Calculated properties

Ba2Zr2O5 in P4/mmm, no. 123 by r2SCAN (remark: with most of the surface rearranged) → crystal elongation from the Wulff construction 1, flatness of the Wulff polyhedron 1.27, area fraction of the dominant facet family in the Wulff shape 33 %, weighted surface energy of the Wulff shape 1.079 J m-2, nanoparticle formation energy (size 5 nm) -3.094 eV atom⁻¹, equilibrium morphology sphericity 0.93
ZnAl4 in R-3m, no. 166 by r2SCAN → V/N 15.6 Å³ per atom
lacunar spinel GaNb4Se8(100) slab by RPBE → DFT (RPBE) adsorption energy for H* 0.38 eV
Ge2Te3(10-12) slab in P-31m, no. 162 by r²SCAN+rVV10 → electron work function 4.80 eV
C6H12O8·H2O in P-1, no. 2 by HSE06 → theoretical direct band gap 7.28 eV
Y2In in P63/mmc, no. 194 by r2SCAN → B_0 57 GPa
La4Ti3O12 in R-3, no. 148 by r²SCAN for the defects, against the other code's G0W0 band edges → n-type doping limit below the G0W0 CBM 0.39 eV
KBiP2S6 in P21, no. 4 by HSE06 → theoretical band-gap energy 3.07 eV; vs observed: band gap 2.3 eV (powder, 295 K, UV-vis diffuse reflectance)
Cd3BeTe4(110) slab in I-42m, no. 121, against: water by r²SCAN+rVV10 → ionization potential (semilocal DFT) 5.47 eV, electron affinity E_ea calculated with a semilocal XC functional 3.65 eV
Li2Mn2Si2O7 in Ama2, no. 40 by r²SCAN+U → theoretical band-gap energy 3.42 eV
Ge2Sb2Se5 in P-3m1, no. 164 by HSE06+D3 → magnetic moment 0.00 Bohr magnetons per atom
olivine-type Mn2SiS4 in Pnma by HSE06 → theoretical direct band gap 2.47 eV
V2IrB2 in Pnnm, no. 58 by PBEsol → V/N 10.0 Å³ per atom
Fe6CoAl in P4/mmm, no. 123 by r2SCAN → crystal elongation from the Wulff construction 1, flatness of the Wulff polyhedron 1.06, weighted surface energy of the Wulff shape 2.47 J m-2, nanoparticle formation energy (size 5 nm) 0.088 eV atom⁻¹, equilibrium morphology sphericity 0.97
AgHg2BS4 in Pmn21, no. 31, copper atom occupying a mercury lattice site by the study of a defect (r²SCAN, against HSE06's band edges) → defect formation energy E_f (E_F at midgap, most favorable chemical potentials) 0.27 eV, defect formation energy E_f (most stable site, E_F at mid-gap, growth conditions favoring the defect) 0.27 eV
RhPd7 in Fm-3m, no. 225 by r2SCAN → G-modulus 64 GPa, elastic modulus (E) 173 GPa
W3Mn3B4 in Amm2, no. 38, double counting: fixed, kelvin: 600 by r²SCAN+DMFT at 600 K with a fixed double counting, paramagnetic → E_g (DMFT, paramagnetic) 0.0 eV, largest equal-time local moment along one axis in DMFT 2.38 μB
Zr2GeAsTe2 in P-4m2, no. 115 by r²SCAN+rVV10 → V/N 23.7 Å³ per atom
Cd4OS3(120) slab in Pmn21, no. 31 by r2SCAN → surface energy per unit area 0.47 J m-2
MgHf5N6 in C2/m, no. 12 by PBEsol → ρ_calc 12.35 g/cm^3, energy relative to competing phases 13 meV atom⁻¹, DOS at the Fermi level 0.23 per eV per atom
Sc5GeAs2 in Pnma, no. 62 by r²SCAN+rVV10 → ρ_calc 4.67 g/cm^3, energy relative to competing phases 31 meV atom⁻¹, cohesion energy 5.03 eV atom⁻¹, DOS at the Fermi level 0.74 per eV per atom
ScNbGe in P4/nmm, no. 129 by r2SCAN → V/N 19.0 Å³ per atom
Mg2CuZn in Fm-3m by r2SCAN → average energy of a set of vacancies 0.06 eV
Zn5In2S8 in I-4m2, In on Zn's site by the study of a defect (r²SCAN, against HSE06's band edges, with one trapped carrier's self-interaction removed) → defect formation energy E_f (E_F at midgap, most favorable chemical potentials) -0.21 eV
orthorhombic ZnGeN2(110) slab in Pna21, no. 33 by r²SCAN+rVV10 (remark: may be polar) → surface energy per unit area 2.18 J m-2
AgZnInTe3 in Cm, no. 8 by HSEsol → theoretical direct band gap 0.98 eV, theoretical band gap in the presence of spin-orbit coupling 0.82 eV, ρ_calc 5.97 g/cm^3, energy relative to competing phases 14 meV atom⁻¹
ZrCuGa in P63/mmc, no. 194 by r2SCAN → crystal elongation from the Wulff construction 1, flatness of the Wulff polyhedron 1.303, weighted surface energy of the Wulff shape 1.66 J m-2, nanoparticle formation energy (size 5 nm) -0.266 eV atom⁻¹, equilibrium morphology sphericity 0.93
Sr2Pt4Si2As(114) slab in I-4m2, no. 119 by r2SCAN → surface energy per unit area 0.79 J m-2
Tl5Nb2S4Br9(110) slab in Immm, no. 71 by r²SCAN+rVV10 → VBM depth below vacuum 5.35 eV
Cd2TeO5 in P21/c, no. 14 by r2SCAN → first-step weight loss due to O2 release 1.5 %
Ag2HgGeTe4 in I-4 by HSE06 → theoretical direct band gap 0.54 eV, theoretical band gap in the presence of spin-orbit coupling 0.27 eV
La3SbSe6 in Cmc21, no. 36 by r²SCAN+rVV10 → V/N 30.2 Å³ per atom